Calculated properties

Task: estimate the vdW-DF2 result for titanium tin carbide (R3m, no. 160).
Answer: density of electronic states g(E) within roughly 0.2 eV on either side of the Fermi level 0.487 states/eV per atom and Fermi-surface average of vF 4.166 10⁵ m/s

Task: estimate the rev-vdW-DF2 result for Hf2N4NbV (P3m1, no. 156) (using the Hf2TaNbN4 cell parameters).
Answer: density of electronic states g(E) within roughly 0.2 eV on either side of the Fermi level 0.401 states/eV per atom

Q: What does rVV10 give for In2S2SnTe2 (R3m, no. 160)?
A: The density of electronic states g(E) within roughly 0.2 eV on either side of the Fermi level is 0.303 states/eV per atom.

Task: estimate the r²SCAN result for GaHfScZn (P4mm, no. 99).
Answer: density of electronic states g(E) within roughly 0.2 eV on either side of the Fermi level 0.337 states/eV per atom, Fermi-surface average of vF 2.969 10⁵ m/s, direction-averaged Drude plasma frequency 2.243 eV, c-axis unscreened plasma energy 2.069 eV, bulk resistivity × MFP, directional mean 43.78 10⁻¹⁶ Ω m² and in-plane ρλ product 46.35 10⁻¹⁶ Ω m²

Task: estimate the HSEsol+SOC result for Cr2MoN4V (P3m1, no. 156) ((0001)-plane biaxial strain: +0.8%).
Answer: density of electronic states g(E) within roughly 0.2 eV on either side of the Fermi level 0.324 states/eV per atom, strain-induced change in total energy 2.857 meV atom⁻¹ and average in-plane stress (tensile positive) 6.598 GPa

Task: estimate the HISS result for AsPt5Y (P4/mmm, no. 123).
Answer: density of electronic states g(E) within roughly 0.2 eV on either side of the Fermi level 0.189 states/eV per atom

Q: What does PBEsol give for TaRuRhNi (Pmmm)?
A: The density of electronic states g(E) within roughly 0.2 eV on either side of the Fermi level is 0.858 states/eV per atom, the Fermi-surface average of vF is 3.446 10⁵ m/s, the Voigt–Reuss–Hill shear modulus is 139.4 GPa, the VRH Young's modulus is 358.6 GPa, the direction-averaged Drude plasma frequency is 5.121 eV and the bulk resistivity × MFP, directional mean is 8.412 10⁻¹⁶ Ω m².

Task: estimate the HSE12s result for AgCd2Fe (P4/mmm, no. 123) ((001)-plane biaxial strain: +1%).
Answer: density of electronic states g(E) within roughly 0.2 eV on either side of the Fermi level 0.295 states/eV per atom, spin polarisation near the Fermi level -27.18 % and largest single-site spin moment (m_max) 3.640 μ_B

Task: estimate the r²SCAN-L result for Ba2O6SnTa (P4/mmm, no. 123) (at 8 gigapascals).
Answer: density of electronic states g(E) within roughly 0.2 eV on either side of the Fermi level 0.248 states/eV per atom

Q: What does HSE06 give for Hf2InN (R-3m)?
A: The density of electronic states g(E) within roughly 0.2 eV on either side of the Fermi level is 0.313 states/eV per atom, the Fermi-surface average of vF is 5.463 10⁵ m/s, the Voigt–Reuss–Hill shear modulus is 89.98 GPa, the VRH Young's modulus is 225.6 GPa, the elastic constant C11 is 300.1 GPa and the elastic constant C12 is 65.27 GPa.

Q: What does r²SCAN give for Mg2NSc6 (Fm-3m, no. 225) (remark: doubtful: the average over energy may be far from the value at the Fermi level itself, and can even change the other way)?
A: The density of electronic states g(E) within roughly 0.2 eV on either side of the Fermi level is 0.802 states/eV per atom.

As measured, unstrained FeNi3 (Pm-3m) has an ordered moment of 2.75 μB (for Fe, neutron diffraction).
Q: What does PBEsol give for awaruite (FeNi3) (-1% uniaxial strain parallel to [110])?
A: The density of electronic states g(E) within roughly 0.2 eV on either side of the Fermi level is 0.741 states/eV per atom, the Fermi-surface average of vF is 2.971 10⁵ m/s, the spin polarisation near the Fermi level is -57.57 %, the largest single-site spin moment (m_max) is 2.862 μ_B, the strain-induced change in total energy is 0.988 meV atom⁻¹ and the stress along the uniaxial loading direction (positive for tension) is -3.168 GPa.

Task: estimate the vdW-DF2 result for TiNbRu3Ga (Amm2) (-3% uniaxial strain along [001]).
Answer: density of electronic states g(E) within roughly 0.2 eV on either side of the Fermi level 0.265 states/eV per atom, strain-induced change in total energy 9.312 meV atom⁻¹ and stress along the uniaxial loading direction (positive for tension) -6.096 GPa

Task: estimate the LDA result for CdCuSr2 (R3m, no. 160).
Answer: density of electronic states g(E) within roughly 0.2 eV on either side of the Fermi level 0.696 states/eV per atom and Fermi-surface average of vF 4.888 10⁵ m/s

Q: What does r²SCAN give for SnCSi (Imm2)?
A: The density of electronic states g(E) within roughly 0.2 eV on either side of the Fermi level is 0.179 states/eV per atom.

Task: estimate the PBEsol result for rock-salt TaC (Fm-3m).
Answer: density of electronic states g(E) within roughly 0.2 eV on either side of the Fermi level 0.309 states/eV per atom and Fermi-surface average of vF 9.614 10⁵ m/s